monoclinic Hg2Zn3S5 (space group Cm), As at the S position (AsS) (site 2 of 5), 1 out of 15 by GGA-PBE (remark: doubtful: it includes the strain energy of another functional's geometry) → substitutional energy 2.21 eV
triclinic Na4TeO5 (space group P-1) by GGA-PBE (remark: doubtful) → hole conductivity effective mass (directional harmonic mean) 7.725 m₀
(110)-oriented orthorhombic TaNbGa6 surface (space group Cmme), 6.9 Å slab by GGA-PBE → surface energy per unit area 1.27 J/m2
(11-20)-oriented rhombohedral In5N2As3 surface (space group R3m), 5.9 Å slab by GGA-PBEsol → electron affinity 4.55 eV
hexagonal zirconium(III) nitride (ZrN) (space group P63/mmc), (10-10)-oriented surface, 11.0 Å slab by LDA → work function Φ 3.60 eV [measured: ZrN (Fm-3m): work function 3.9 eV]
trigonal In2Ga2SSe3 (space group P3m1) by PBE+D3(BJ) → shear modulus (VRH average) 16.08 GPa, polycrystalline Young's modulus (Hill) 40.73 GPa, single-crystal elastic constant C11 76.26 GPa, single-crystal elastic constant C12 22.86 GPa
Sb2Se3, neutral Se-on-Sb antisite in a sheet, 35-atom cell by GGA-PBEsol (remark: doubtful) → net spin magnetization integrated over the cell 0.500 Bohr magnetons, highest spin magnetic moment among all atomic sites 0.093 Bohr magnetons
orthorhombic copper silver sulfide (AgCuS) (space group Cmcm), (100)-oriented surface, 7.8 Å slab by HSE → calculated band gap 2.52 eV [measured: bulk AgCuS (room-temperature orthorhombic (beta), Cmc21): band gap 0.9 eV (optical diffuse reflectance)]
hexagonal HfZr (space group P-6m2), neutral vacant Zr site (VZr), simulation box of 36 atoms by GGA-PBEsol → avg. 1NN radial relaxation around the defect (+ outward, − inward) -0.025 Å, max. displacement of host atoms 0.046 Å
tetragonal SnSiGe2 (space group I-42d) by r²SCAN → a-axis lattice constant 5.836 Å, lattice constant c 11.58 Å, density 4.920 g/cm³, avg. NN distance r_NN 2.468 Å, shortest distance between non-H atoms 2.411 Å
GaAl2P3, (010) thin film, ~12 Å thick ({110} of the parent cubic lattice), outermost P replaced by As by HSE06@PBE → calculated E_g (direct) 2.300 eV
cubic ZrPtSi (space group F-43m), neutral interstitial Cu atom (Cu(i)), simulation box of 24 atoms by GGA-PBEsol → max. displacement of host atoms 0.052 Å
3R-molybdenum(IV) selenide (space group R3m) by LDA → hole conductivity effective mass (directional harmonic mean) 0.944 m₀ [measured: MoSe2 (P63/mmc): hole mass 0.6 m_e (monolayer, 80 K, micro-ARPES)]
tetragonal Co2ZrSi2 (space group I4/mmm), neutral Co antisite on the Si site (CoSi), simulation box of 25 atoms by GGA-PBEsol → density of states N(E) averaged over approximately E_F ± 0.4 eV 0.640 states/eV per atom
(100)-oriented tetragonal ZrCuSiAs surface (space group P4/nmm), 7.3 Å slab by WC → calculated band gap 0.00 eV
trigonal Hg2Mg4Se3Te3 (space group P3m1), neutral Mg antisite on the Hg site (MgHg) (next to 4 Te), simulation box of 48 atoms by GGA-PBEsol → avg. 1NN radial relaxation around the defect (+ outward, − inward) -0.031 Å, max. displacement of host atoms 0.041 Å
SnSiO4 (space group I41/amd), (110) surface, 11.6 Å film by r²SCAN → electron affinity 6.00 eV
Ta4CuPt3Al8 (space group Immm) by GGA-PBE → calculated band gap 0.00 eV
(100)-oriented orthorhombic CdHgS2 surface (space group Pca21), 3.6 Å slab by GGA-PBEsol → surface energy per unit area 0.24 J/m2
rhombohedral BeZn3S4 (space group R3m), neutral Zn antisite on the Be site (ZnBe), vs. pure elements, 32 atoms/cell by GGA-PBEsol → E_f 0.28 eV
trigonal Ga6P5As (space group P3m1), neutral As antisite on the Ga site (AsGa) (site 2 of 6), vs. pure elements, 36 atoms/cell by GGA-PBEsol → E_f 2.28 eV
monoclinic In6P5Sb (space group Pm), Hg at the In position (HgIn) (site 6 of 6), 1 out of 12 by PBEsol+D3 (remark: doubtful: it includes the strain energy of another functional's geometry) → substitutional energy 0.44 eV
trigonal Ga3PAs2 (space group P3m1), neutral vacant As site (VAs) (site 2 of 2), +0.5% equibiaxial strain in (0001) ∥ cubic {111}, supercell size: 24 atoms by HSEsol → calculated largest spacing between adjacent energy levels near the Fermi level 0.249 eV, calculated gap between the highest occupied and lowest unoccupied levels 0.000 eV
hexagonal Mo3TlTe3 (space group P63/m), neutral interstitial C atom (C(i)), vs. pure elements, 28 atoms/cell by PET-OMat-S (machine-learned potential) → E_f 1.32 eV
(110)-oriented orthorhombic NiIn4 surface (space group Ccce), 5.4 Å slab by GGA-PBEsol → calculated band gap 0.00 eV
ZnSiCl6, 2D slab by HSE06@PBE → valence band maximum below the vacuum level 8.62 eV
BiSbTe3 (space group P2/m) by LDA (remark: doubtful: it includes the strain energy of another functional's geometry) → formation enthalpy -0.15 eV per atom
rock-salt lanthanum monoarsenide by PBE+D3(BJ) → mean atomic volume 28.9 Å3/atom [measured: volume 29.09 Å³/atom (diffraction)]
(11-20)-oriented hexagonal NaBeAs surface (space group P63/mmc), 3.8 Å slab by SCAN (remark: doubtful: it includes the strain energy of another functional's geometry) → surface energy per unit area 0.82 J/m2
MoO3-II (space group P21/m), sheet, 1 layer by optB88-vdW → cleavage energy 0.47 J/m2
monoclinic PtSeS (space group P21/c) by r²SCAN (remark: doubtful: it includes the strain energy of another functional's geometry) → formation enthalpy -0.35 eV per atom
trigonal WMoN2 (space group P3m1), Nb at the W position (NbW) (site 2 of 2), 1 out of 8 by GGA-PBEsol → substitutional energy -1.68 eV